Calculated properties

Crystal	Symmetry	Case	Functional	Remark	Result	expt.
Hf2 S1 Se5 Zr1	P3m1	-1.6% (0001) biaxial strain	vdW-DF-C09	-	volume 23.6 Å³/atom	-
lead zirconate	P4mm	+3.6% (100) biaxial strain	DFT-PBEsol	-	volume 15.0 Å³/atom	unstrained PbZrO3 (Pbam): volume 14.27 Å³/atom (100 K, diffraction)
GaAlN2	Pm	-	PW91	doubtful: it includes the strain energy of another functional's geometry	energy relative to the P2/m structure -2.95 meV/atom	-
Br3 Cs2 I3 Pb2	Cmmm	-0.75% (010) biaxial strain	DFT-PBEsol	-	lattice constant a 12.12 Å; lattice constant b 12.62 Å; lattice constant c 5.792 Å; density 4.879 g/cm³; mean distance to the nearest neighbour 3.150 Å; shortest distance from Br to its first shell of neighbours 2.919 Å	-
Sn3C2Ge	P3m1	at 6 GPa	DFT-r2SCAN	-	density of states within about 0.4 eV of the Fermi level 0.186 states/eV per atom	-
Ga2 In1 Mn3 Ni6	P-3m1	(0001) biaxial strain, ε∥ = +2.4%, ε⊥ = 0	DFT-PBE	-	density of states within about 0.4 eV of the Fermi level 0.698 states/eV per atom; spin polarisation near the Fermi level -28.91 %; largest spin moment on one atom 3.463 μB; energy relative to the unstrained cell 15.40 meV/atom; mean in-plane stress, positive in tension 7.517 GPa	-
Ga1 Ni6 Si1	P4/mmm	uniaxial strain ∥ [110]: +1%	optB88-vdW	-	density of states within about 0.2 eV of the Fermi level 0.921 states/eV per atom	-
Ge1 Pb1 Sn1 Te4	-	2D form, biaxial in-plane strain ε = +0.8%	DFT-PBE	doubtful	work function 5.11 eV	-
TiW	Cmmm	-1.5% uniaxial strain along [010]	EAM (force field)	-	lowest optical phonon at the zone centre (negative if imaginary) 108.6 cm⁻¹	-
Hf1 Si4 Ti2 W1	Pm	+3% (001) biaxial strain	DFT (LDA)	-	density of states within about 0.2 eV of the Fermi level 0.644 states/eV per atom	-
Ge4 Si3 Sn1	P3m1	+1.2% (0001) biaxial strain	DFT-PBE	-	strain normal to the (0001) plane -0.333 %	-
alpha-diplatinum silicide	-	-	SevenNet-0 (machine-learned potential)	doubtful	lowest optical phonon at the zone centre (negative if imaginary) 125.4 cm⁻¹	-
wüstite (iron(II) oxide)	-	-	DFT (LDA)	-	density of states within about 0.2 eV of the Fermi level 0.575 states/eV per atom; mean Fermi velocity 3.381 10⁵ m/s; spin polarisation near the Fermi level -97.76 %; largest spin moment on one atom 3.676 μB	ordered moment 4.03 μB (for Fe, for the composition Fe₀.₉₉O, at 8 K, by neutron diffraction, on a powder)
Cr1 Se8 Ta3	-	2D form	DFT-r2SCAN	doubtful: it includes the strain energy of another functional's geometry	energy of formation -0.80 eV/atom	-
rutile titanium dioxide	P42/mnm	(001) biaxial strain, ε∥ = +1.5%, ε⊥ = 0	DFT-PBE	-	hole mass (harmonic mean over directions) 5.195 m_e; energy relative to the unstrained cell 6.090 meV/atom; mean in-plane stress, positive in tension 5.813 GPa	unstrained TiO2 (anatase, I41/amd): hole mass 0.8 m_e (298 K)
As2 Ba1 Co2	I4/mmm	+4.5% (001) biaxial strain	DFT-PBE	-	density of states within about 0.2 eV of the Fermi level 0.657 states/eV per atom; spin polarisation near the Fermi level 26.13 %; largest spin moment on one atom 0.551 μB	-
Pd8Ge3Si5	Cm	-	PET-OMat-S (machine-learned potential)	-	lowest optical phonon at the zone centre (negative if imaginary) 68.47 cm⁻¹	-
Al1 Ga1 N1 P1	P3m1	-	MACE-MPA-0 (machine-learned potential)	-	lowest optical phonon at the zone centre (negative if imaginary) 57.27 cm⁻¹	-
FePt2Ni9	P4/mmm	+2% uniaxial strain along [001], other dimensions held	DFT-PBE	-	net moment 0.80 μB/atom	-
Ba3MgNb2O9	P-3m1	-	optB86b-vdW	doubtful	hole mass (harmonic mean over directions) 1.288 m_e	-
Nb2 O10 Ta1 V1	Pm	at p = 3 GPa	DFT-r2SCAN	-	hole mass (harmonic mean over directions) 2.170 m_e	-
gamma-lithium beryllium silicate	-	-1.5% (001) biaxial strain	DFT-PBEsol	-	mean electron mass 0.57 m_e	-
N3 Nb1 Ta2	P-6	-0.5% (10-10) biaxial strain	DFT-PBEsol	-	energy relative to the unstrained cell 1.193 meV/atom; mean in-plane stress, positive in tension -3.202 GPa	-
germanium monosulfide	P63mc	-	vdW-DF-C09	-	energy of formation -0.33 eV/atom	GeS (Pnma): formation enthalpy -0.358 eV/atom (298 K)